lanthanum scandate (LaScO₃) [P3m1], on the lattice of LaYO3 | LDA (VWN) | calculated band-gap energy 3.29 eV [observed: unstrained LaScO3 (Pnma): band gap = 6.0 eV (onset of optical conductivity)]
Ta₂Nb₂Mo₂C₃ [C2/m] | DFT (LDA) | calculated band-gap energy 0.00 eV